Calculated properties

A15 AuZr3 was studied in vdW-DF-cx, where its electronic DOS in a window of about ±0.2 eV centered on the Fermi energy equals 1.033 states/eV per atom.

FeMnTa2 in P4/mmm was studied in LDA, where its electronic DOS in a window of about ±0.2 eV centered on the Fermi energy equals 0.715 states/eV per atom, its electron spin polarization in an energy window around EF equals 52.71 % and its largest single-site spin moment (m_max) equals 0.826 Bohr magnetons.

VTiO4 in I-4m2 (ε_biax = +3.6% in the (001) plane, all other strains zero) was studied in PBE, where its electronic DOS in a window of about ±0.2 eV centered on the Fermi energy equals 0.610 states/eV per atom, its electron spin polarization in an energy window around EF equals 98.51 %, its largest single-site spin moment (m_max) equals 1.004 Bohr magnetons, its total energy per atom referenced to zero strain equals 37.52 meV atom⁻¹ and its ⟨σ∥⟩ (tension positive) equals 13.58 GPa.

Within PBE, CdTe in P63/mmc is found to have an electronic DOS in a window of about ±0.2 eV centered on the Fermi energy of 0.215 states/eV per atom and a mean carrier speed at the Fermi energy of 4.525 10⁵ m/s.

Pb2GeSi in C2/m was studied in PBE, where its electronic DOS in a window of about ±0.2 eV centered on the Fermi energy equals 0.386 states/eV per atom.

Within LDA, Co6WTi in P4/mmm (under biaxial strain of +2.25% in the (001) plane) is found to have an electronic DOS in a window of about ±0.2 eV centered on the Fermi energy of 1.097 states/eV per atom.

Within LDA, CuSbTe2 in P-4m2 is found to have an electronic DOS in a window of about ±0.2 eV centered on the Fermi energy of 0.187 states/eV per atom.

Nb2PbBaO6 in Fm-3m was studied in PBE, where its electronic DOS in a window of about ±0.2 eV centered on the Fermi energy equals 0.333 states/eV per atom, its isotropic shear modulus μ (Hill approximation) equals 61.48 GPa, its isotropic Young's modulus in the Voigt–Reuss–Hill (VRH) scheme equals 165.0 GPa, its single-crystal elastic constant C11 equals 309.8 GPa, its single-crystal elastic constant C12 equals 106.1 GPa and its single-crystal elastic constant C44 equals 43.31 GPa.

Within r2SCAN, HfNb in P21/m (on the lattice of TaNb) is found to have an electronic DOS in a window of about ±0.2 eV centered on the Fermi energy of 1.230 states/eV per atom and a mean carrier speed at the Fermi energy of 3.499 10⁵ m/s.

Nb2CN in P4/mmm was studied in r2SCAN, where its electronic DOS in a window of about ±0.2 eV centered on the Fermi energy equals 0.427 states/eV per atom and its mean carrier speed at the Fermi energy equals 8.089 10⁵ m/s.

Within PBE, GaInBN3 in I4mm is found to have an electronic DOS in a window of about ±0.2 eV centered on the Fermi energy of 0.135 states/eV per atom.

AlInZr4C2 in P-6m2 (using the Zr4CdAlC2 cell parameters) was studied in PBEsol, where its electronic DOS in a window of about ±0.2 eV centered on the Fermi energy equals 0.313 states/eV per atom.

An isolated sheet of WTaS4 was studied in RPBE, where its electronic DOS in a window of about ±0.2 eV centered on the Fermi energy equals 0.407 states/eV per atom.

Within LAK, MoBi2N2O2 in P-6m2 (pressurized to 2.5 GPa) is found to have an electronic DOS in a window of about ±0.2 eV centered on the Fermi energy of 0.398 states/eV per atom.

Hf3N2 in R3m (ε_biax = +1.6% in the (10-10) plane, all other strains zero) was studied in PBEsol, where its electronic DOS in a window of about ±0.2 eV centered on the Fermi energy equals 0.582 states/eV per atom, its total energy per atom referenced to zero strain equals 11.34 meV atom⁻¹ and its ⟨σ∥⟩ (tension positive) equals 7.979 GPa.

Within PBEsol, Pt2Ge in P63/mmc is found to have an electronic DOS in a window of about ±0.2 eV centered on the Fermi energy of 0.529 states/eV per atom.

Within BLYP, GaAgC in F-43m is found to have an electronic DOS in a window of about ±0.2 eV centered on the Fermi energy of 0.239 states/eV per atom and a mean carrier speed at the Fermi energy of 5.529 10⁵ m/s.

MoNaO3 in R-3c (ε_biax = +1% in the (0001) plane, all other strains zero) was studied in LDA (remark: doubtful: the cell may not be fully relaxed), where its electronic DOS in a window of about ±0.2 eV centered on the Fermi energy equals 0.206 states/eV per atom, its total energy per atom referenced to zero strain equals 3.598 meV atom⁻¹ and its ⟨σ∥⟩ (tension positive) equals 1.258 GPa.

Within GFN1-xTB (tight binding), an isolated sheet of NbSSe (uniaxial ΔL/L0 = +1.5% along the in-plane direction orthogonal to a shortest lattice vector) is found to have an electronic DOS in a window of about ±0.2 eV centered on the Fermi energy of 1.540 states/eV per atom, a total energy per atom referenced to zero strain of 0.893 meV atom⁻¹ and a 2D uniaxial stress σ (positive in tension) of 0.598 N/m.

CoFe3Te4 in P-4m2 was studied in rev-vdW-DF2, where its electronic DOS in a window of about ±0.2 eV centered on the Fermi energy equals 0.826 states/eV per atom, its electron spin polarization in an energy window around EF equals 3.24 % and its largest single-site spin moment (m_max) equals 1.981 Bohr magnetons.

SnPdAg2 in Pm was studied in PBE, where its electronic DOS in a window of about ±0.2 eV centered on the Fermi energy equals 0.386 states/eV per atom.

Within WC, PdNi3 in Cmmm (remark: doubtful: the average over energy may be far from the value at the Fermi level itself, and can even change the other way) is found to have an electronic DOS in a window of about ±0.2 eV centered on the Fermi energy of 1.478 states/eV per atom.

Within LDA (VWN), B1 VC is found to have an electronic DOS in a window of about ±0.2 eV centered on the Fermi energy of 0.566 states/eV per atom and a mean carrier speed at the Fermi energy of 4.663 10⁵ m/s.

TaBiCa2O6 in P4/mmm was studied in AM05, where its electronic DOS in a window of about ±0.2 eV centered on the Fermi energy equals 0.110 states/eV per atom.

Within PBEsol, AlTaTiC in P-6m2 (pressurized to 8 GPa) is found to have an electronic DOS in a window of about ±0.2 eV centered on the Fermi energy of 0.323 states/eV per atom.

Within PBEsol, rock-salt YSe in Fm-3m is found to have an electronic DOS in a window of about ±0.2 eV centered on the Fermi energy of 0.482 states/eV per atom, a mean carrier speed at the Fermi energy of 8.706 10⁵ m/s and a Tm of 2317 K. Experimentally, YSe (Fm-3m) has a melting point of 2390 K (polycrystal, visual polythermal analysis).

In2PtLi in Fm-3m was studied in BLYP, where its electronic DOS in a window of about ±0.2 eV centered on the Fermi energy equals 0.271 states/eV per atom and its mean carrier speed at the Fermi energy equals 10.40 10⁵ m/s.

Within PBE, AlIn3Sb3As in Pmmm (under uniaxial strain of +1.6% in the [100] direction, other dimensions fixed) is found to have an electronic DOS in a window of about ±0.2 eV centered on the Fermi energy of 0.550 states/eV per atom, a total energy per atom referenced to zero strain of 1.467 meV atom⁻¹ and a uniaxial stress (tension positive) of 1.236 GPa.

W2HfN3 in P-3m1 was studied in PBE, where its electronic DOS in a window of about ±0.2 eV centered on the Fermi energy equals 0.389 states/eV per atom.

NiPtCo2 in Pmmm was studied in PBEsol, where its electronic DOS in a window of about ±0.2 eV centered on the Fermi energy equals 1.149 states/eV per atom, its mean carrier speed at the Fermi energy equals 2.823 10⁵ m/s, its electron spin polarization in an energy window around EF equals -71.65 % and its largest single-site spin moment (m_max) equals 1.847 Bohr magnetons.

TaCrC2 in P4/mmm was studied in PBE, where its electronic DOS in a window of about ±0.2 eV centered on the Fermi energy equals 0.501 states/eV per atom, its mean carrier speed at the Fermi energy equals 3.394 10⁵ m/s, its electron spin polarization in an energy window around EF equals 44.37 %, its isotropic shear modulus μ (Hill approximation) equals 183.3 GPa, its isotropic Young's modulus in the Voigt–Reuss–Hill (VRH) scheme equals 448.6 GPa and its single-crystal elastic constant C11 equals 532.8 GPa.

Within vdW-DF-C09, SnGe in Imm2 (+0.5% biaxial strain in the (001) plane) is found to have an electronic DOS in a window of about ±0.2 eV centered on the Fermi energy of 0.058 states/eV per atom.